Computed values

r2SCAN gives AlSrGeH (space group P3m1) ((10-10) biaxial strain, ε = +2%) a mean atomic volume of 20 A^3/atom.

SevenNet-0 (machine-learned potential) gives Pt6MnCr (space group P4/mmm) ((110) biaxial strain, ε = +2%) a mean atomic volume of 16 A^3/atom.

MACE-MPA-0 (machine-learned potential) predicts that Au4Si (space group P4/nmm) has a mean atomic volume of 18 A^3/atom.

r2SCAN50 predicts that BiTlKH (space group P3m1) has a mean atomic volume of 29 A^3/atom.

HSE06 predicts that TiV2Fe (space group Immm) has a mean atomic volume of 13 A^3/atom.

LDA gives PtVS4 (space group Cm) (↑↑ spin arrangement) (remark: doubtful) a mean atomic volume of 17 A^3/atom.

HSE06 gives Pd3Ir4V (space group I4/mmm) a mean atomic volume of 14 A^3/atom.

r2SCAN gives RhFe4Cr (space group F-43m) ((001) biaxial strain, ε = +0.75%) (remark: doubtful) a mean atomic volume of 13 A^3/atom.

LDA gives PbMg2Se2Te (space group P3m1) a mean atomic volume of 24 A^3/atom.

HSE06 predicts that AgWHf (space group P4/nmm) has a mean atomic volume of 18 A^3/atom.

PBEsol gives AuTi4C2As (space group P-6m2) a mean atomic volume of 13 A^3/atom.

vdW-DF2 predicts that Pb2In8AsP3 (space group Pm) has a mean atomic volume of 30 A^3/atom.

r2SCAN gives Pb2SeS3 (space group Pmc21) a mean atomic volume of 25 A^3/atom.

PBEsol gives Sc5HfN6 (space group C2/m) (-1.5% uniaxial strain along [100]) a mean atomic volume of 11 A^3/atom.

PBEsol gives Pb2Zn2KRb3 (space group Pm) a mean atomic volume of 38 A^3/atom.

PBEsol predicts that Sr2AlNbO6 (strontium aluminum niobate) (space group Fm-3m) has a mean atomic volume of 12 A^3/atom.

MACE-MPA-0 (machine-learned potential) predicts that Mn3As (space group P6_322) (remark: not the ground state; doubtful: it relaxed to a cell whose proportions differ from the given one's by over 8%) has a mean atomic volume of 15 A^3/atom.

PET-MAD-S 1.6+D3(BJ) (machine-learned potential) gives Te2PtS6 (space group C2/m) (+0.75% uniaxial strain along [010]) a mean atomic volume of 23 A^3/atom.

HSE06 gives KAlSe2 (space group I-42d) (at 2 GPa) a mean atomic volume of 27 A^3/atom.

PBEsol gives In3GaN2Sb2 (space group Pm) (ε_[001] = +1.2%, uniaxial) a mean atomic volume of 21 A^3/atom.

As measured, unstrained Li2BaSiO4 (P63cm) has a volume of 12.55 Å³/atom (298 K, diffraction). PBEsol predicts that Li2BaSiO4 (lithium barium orthosilicate) (space group I-42m) ((100) biaxial strain, ε = +1%) has a mean atomic volume of 12 A^3/atom.

LDA gives Na2Ta2Se3S (space group P3m1) a mean atomic volume of 19 A^3/atom.

In the lab, UAs (Fm-3m) shows a volume of 23.96 Å³/atom (diffraction). HSE06 gives NaCl-type uranium arsenide (remark: doubtful) a mean atomic volume of 27 A^3/atom.

r2SCAN+D3(BJ) gives Cd5MgS3Se3 (space group P3m1) a mean atomic volume of 26 A^3/atom.